{"formula": "IrSi (iridium monosilicide)", "sg": "P21/c, monoclinic", "xc": "BEEF-vdW", "volume [Å³/atom]": 14.1, "observed": "IrSi (Pnma): volume 13.99 Å³/atom (diffraction)"}
{"formula": "RuIr2Ge", "sg": "Fm-3m", "xc": "WC", "volume [Å³/atom]": 14.4}